Simulation summary

Compound & Space group & Case & lab value & Theory & Result \\
\hline
PdTe5 & #10 & - & - & DFT (r2SCAN) & a-axis lattice constant 5.198 Å; lattice parameter b 4.160 Å; lattice parameter c 8.209 Å; mass density 6.963 g/cm^3; mean distance to the closest neighbouring atom 2.787 Å; β (conventional cell) 90.02 deg \\
Ge2N2O & Cmc21 & - & a = 9.312, b = 5.755, c = 5.105 Å (time-of-flight neutron diffraction, on the paper's own axes) & DFT (r2SCAN) & a-axis lattice constant 9.330 Å; lattice parameter b 5.775 Å; lattice parameter c 5.124 Å; mass density 4.554 g/cm^3; mean distance to the closest neighbouring atom 1.784 Å; shortest bond length from N to its first coordination sphere 1.822 Å \\
BaCaBeSb2 & #36 & - & - & DFT (r2SCAN) & a-axis lattice constant 4.556 Å; lattice parameter b 17.98 Å; lattice parameter c 7.359 Å; mass density 4.737 g/cm^3; mean distance to the closest neighbouring atom 2.914 Å; shortest bond length from Sb to its first coordination sphere 2.663 Å \\
Sr2AlVO6 & #225 & - & - & DFT-PBEsol & a-axis lattice constant 7.578 Å; mass density 5.330 g/cm^3; mean distance to the closest neighbouring atom 2.043 Å \\
K2CaCdSb2 & #115 & - & - & hybrid DFT (HSE06) & a-axis lattice constant 4.999 Å; lattice parameter c 8.412 Å; mass density 3.745 g/cm^3; mean distance to the closest neighbouring atom 3.262 Å; shortest bond length from K to its first coordination sphere 3.658 Å; longest K bond length in the first coordination shell 3.892 Å \\
ordered Sn0.125Si0.875 & #115 & +2.4% (001) biaxial strain & - & DFT (r2SCAN) & a-axis lattice constant 4.034 Å; lattice parameter c 10.98 Å; mass density 2.929 g/cm^3; mean distance to the closest neighbouring atom 2.420 Å; shortest bond length from Si to its first coordination sphere 2.396 Å; longest Si bond length in the first coordination shell 2.561 Å \\
BSe & #166 & - & - & r²SCAN+rVV10 & a-axis lattice constant 3.257 Å; lattice parameter c 21.25 Å; mass density 4.583 g/cm^3; mean distance to the closest neighbouring atom 1.888 Å; d_min(B–any atom) 1.682 Å \\
ordered InTe0.25Se0.25S0.5 & #160 & - & - & r²SCAN+D3(BJ) & a-axis lattice constant 4.027 Å; lattice parameter c 50.37 Å; mass density 5.142 g/cm^3; mean distance to the closest neighbouring atom 2.637 Å \\